With EAM (force field), we obtain for Ni2Cu2Al3 (space group C2/m) a bulk modulus of 82 GPa. Calculations on Y2InGa3N6 (space group P31m) with PBEsol (remark: doubtful) yield a hole mass (harmonic mean over directions) of 4.000 m_e. With HSE06@PBE, we obtain for the (100) surface plane of GeSiO4 (space group P-42_1m) (8.7 Å film) a calculated band gap of 4.60 eV. Calculations on Zn3CdTe2Se2 (space group Cmm2) with PET-OMAD-S (machine-learned potential) yield a transverse speed of sound in a polycrystal of 1.954 km/s and an elastic Debye temperature of 218.2 K. Calculations on diamond-cubic Ge (space group Fd-3m) with PBE yield a volume of 24.0 Å³ per atom. When it is measured, the volume is 22.64 Å³/atom (298 K, diffraction). With PBEsol, we obtain for a neutral Zn vacancy (next to 3 Se and 1 Te) in Zn3SSeTe (space group P3m1) (under +0.75% of biaxial strain in the (0001) plane (on the ordered crystal's own axes), 24-atom cell) a calculated widest gap near the Fermi level of 0.794 eV and a calculated gap between filled and empty levels of 0.000 eV. With PET-OMAD-S (machine-learned potential), we obtain for AlB2-type yttrium diboride a shear modulus (Hill average) of 139.6 GPa, a Young's modulus (Hill average) of 321.5 GPa, an elastic constant C11 of 329.1 GPa, an elastic constant C12 of 50.50 GPa, an elastic constant C13 of 78.29 GPa and an elastic constant C33 of 312.6 GPa. Calculations on magnesium hafnate (MgHfO3) (space group C2/m) with PBEsol yield a volume of 12.3 Å³ per atom. With PET-MAD-S 1.6 (machine-learned potential), we obtain for CsRbSnI6 (space group F-43m) a volume of 44.2 Å³ per atom. With PBEsol, we obtain for N substituting for S in PaSO (space group F-43m) (1 in 8) a substitution energy of -3.27 eV. Calculations on C14 Laves phase TiFe2 (space group P6_3/mmc) with LDA yield a density of states within about 0.4 eV of the Fermi level of 1.450 states/eV per atom, a spin polarisation near the Fermi level of -8.85 % and a largest spin moment on one atom of 0.898 μB. When it is measured, the ordered moment is 1.4 μB (for Fe, the largest, on the 6h site, at 4 K). With spline MEAM (force field), we obtain for the (111) surface plane of tantalum (Ta) (space group Im-3m) (4.7 Å film) a surface energy of 3.42 J/m². Measurements on Ta (bcc, Im-3m) find a mean surface energy of 2.9 J/m² (best value, extrapolated to 0 K). Calculations on N substituting for O (site 2 of 4) in Ba2LaCu3O7 (space group Pmmm) (7.14% N) with PBEsol yield a lattice constant a of 3.912 Å, a lattice constant b of 3.860 Å, a lattice constant c of 11.73 Å, a mean distance from the doped site to its 2 nearest neighbours of 1.889 Å and a change in volume per atom of 0.665 %. Calculations on the (001) surface plane of rock salt scandium nitride (space group Fm-3m) (13.4 Å film) with LDA yield a calculated band gap of 0.00 eV. Experimentally, bulk ScN (rock salt, Fm-3m) has a band gap of 1.2 eV (ARPES). With PBEsol, we obtain for Pb4Se3S (space group Pm-3m) a bulk modulus of 52 GPa. Calculations on In4As3P (space group P-43m) with PBE (remark: doubtful) yield a highest zone-centre vibration of the computed cell of 275.6 cm⁻¹. Calculations on a neutral nickel monovacancy in NiCuAl (space group P3m1) (27-atom cell) with PBE yield a density of states within about 0.4 eV of the Fermi level of 0.569 states/eV per atom. With PBE+D3(BJ), we obtain for HgMgSe2 (space group P3m1) a calculated band gap of 0.30 eV. With PBEsol, we obtain for Ga2AsSb (space group P3m1) a lattice constant a of 4.154 Å and a lattice constant c of 20.55 Å. With PBE, we obtain for the (10-10) surface plane of MgZnSe2 (space group P6_3mc) (10.8 Å film) an ionization potential of 5.77 eV. Calculations on Ge7Sn2Si (space group Imm2) with r2SCAN+rVV10 (remark: doubtful: it includes the strain energy of another functional's geometry) yield an energy of formation of 0.05 eV per atom. With PBE, we obtain for a neutral aluminum monovacancy (site 1 of 3) in CrAl3O6 (space group R3) (40-atom cell) a net spin moment of the cell of 9 μB and a largest spin moment on one atom of 2.244 μB. Calculations on Ba2SnTiO6 (space group Amm2) with PBE yield a lattice constant a of 8.116 Å, a lattice constant b of 5.864 Å and a lattice constant c of 5.902 Å. With EAM (force field), we obtain for MoW3Pt6Au6 (space group I4mm) a volume of 16.7 Å³ per atom.